| compound | space group | system | theory | remark | result | experiment |
|---|---|---|---|---|---|---|
| Ga3Te2Se | - | sheet | r2SCAN | - | enthalpy of mixing from the two-dimensional end members GaTe and GaSe of the same structure type 10.22 meV per atom | - |
| NiGe (nickel germanide) | - | (001) thin film, thickness ~12 Å, Si replacing the outermost Ge atoms | PBEsol | - | work function Φ 4.39 eV | - |
| GaAlO₃ | P1̄ | Al-site In, on 1 of 6 sublattice sites | PBE+D3(BJ) | doubtful: it includes the strain energy of another functional's geometry | substitution energy 3.83 eV | - |
| diamond cubic silicon | - | (110) facet, slab thickness 9.6 Å, H-passivated | PBE | - | electron affinity χ 3.67 eV | - |
| BiSbO₄ (bismuth antimonate) | Cmmm | (010) facet, 7.4-Å-thick slab | PBE+D4 | - | electron affinity χ 4.74 eV | - |
| ordered Ga₀.₅Al₁.₅BN₃ | Cm | neutral vacancy on the Al sublattice (site 2 of 3), 36-atom cell, chemical potentials of the pure elements | PW91 | doubtful: it includes the strain energy of another functional's geometry | E_f 7.65 eV | - |
| B2 OsZr | - | neutral vacancy on the Os sublattice, 32-atom supercell, Zr-rich conditions | PBE | - | E_f 0.31 eV | - |
| MgCd2Zn3O6 | C2 | - | PBE+D4 | - | hole eff. mass (directional harmonic avg.) 0.378 m_e | - |
| titanium dioxide(B) | - | - | MACE-MPA-0+D3(BJ) (machine-learned potential) | - | formation enthalpy -3.22 eV/atom | TiO2 (rutile, P42/mnm): formation enthalpy = -932 kJ/mol (298 K) |
| half-Heusler NbCoSb | F-43m | Sn substituting for Sb, 1 in 8 | PBEsol | - | density of states N(E) averaged over approximately EF ± 0.4 eV 1.246 states/eV per atom | - |
| ordered Mg₀.₈Zn₀.₂O | Immm | (001) facet, 22.4-Å-thick slab | RPBE | - | electron affinity χ 2.06 eV | - |
| ordered BaZr₀.₅Hf₀.₅O₃ | P4/mmm | neutral vacancy on the O sublattice (next to 2 Zr), 30-atom cell, chemical potentials of the pure elements | PBE | - | E_f 6.51 eV | - |
| ordered K₀.₅Na₀.₅Ta₀.₅Nb₀.₅O₃ | F4̄3m | - | PBE | doubtful | electron effective mass 0.41 m_e | - |
| Cu₂MnNiAs₂ | P2₁/m | As-site Sb (9-fold site), dopant: Sb, 25% | revTPSS | - | density of states N(E) averaged over approximately EF ± 0.4 eV 0.493 states/eV per atom; spin polarization P close to the Fermi level -4.18 %; net magnetic moment of the simulation cell (spin only) 7.069 μ_B; maximum local spin moment 3.615 μ_B | - |
| ordered Hf₀.₅Zr₀.₅Se₁.₅S₁.₅ | Pm | - | LDA | - | calculated largest spacing between adjacent energy levels near the Fermi level 0.205 eV; calculated HOMO-LUMO gap 0.205 eV | - |
| TiCoNi2Al2 | P3m1 | (11-20) surface, 6.2 Å film | vdW-DF2 | - | calculated band gap 0.00 eV | - |
| Fe₃Si (triiron silicide) | Fm3̄m | - | PBE | - | density of states N(E) averaged over approximately EF ± 0.2 eV 0.758 states/eV per atom; ⟨vF⟩ 2.633 10⁵ m/s; spin polarization P close to the Fermi level -10.72 %; maximum local spin moment 2.524 μ_B | ordered moment = 2.2 μB (DO3, for Fe, Fe [B] site, 8 Fe neighbours) |
| BiInSe₃ | R3m | atomically thin sheet, 3-layer stack | r2SCAN+D4 | doubtful | electron affinity χ 5.71 eV | - |
| CaAl₂Ge₂ | P3̄m1 | Al-site Zn, on 1 of 12 sublattice sites | LDA | doubtful: it includes the strain energy of another functional's geometry | substitution energy 0.34 eV | - |
| HfS₂ (hafnium disulfide) | C2/m | - | HSE06@PBE | - | calculated band gap 1.72 eV | HfS2 (1T, CdI2-type, P-3m1): band gap = 1.99 eV (300 K, optical absorption) |
| ordered GaTe₀.₅Se₀.₅ | P3̄m1 | atomically thin sheet, 3-layer stack | PBE0@PBE | doubtful | electron affinity χ 3.41 eV | - |
| WGeSi | I4mm | (110) facet, 9.3-Å-thick slab | r2SCAN+D3(BJ)-ATM | - | work function Φ 4.34 eV | - |
| YSc₂AlN₄ | R3m | (112̄0) facet, 8.0-Å-thick slab | LDA | doubtful: it includes the strain energy of another functional's geometry | surface formation energy 2.59 J/m² | - |
| wurtzite gallium phosphide | - | neutral vacancy on the P sublattice, 36-atom supercell | WC | doubtful | net magnetic moment of the simulation cell (spin only) 0.216 μ_B; maximum local spin moment 0.034 μ_B | - |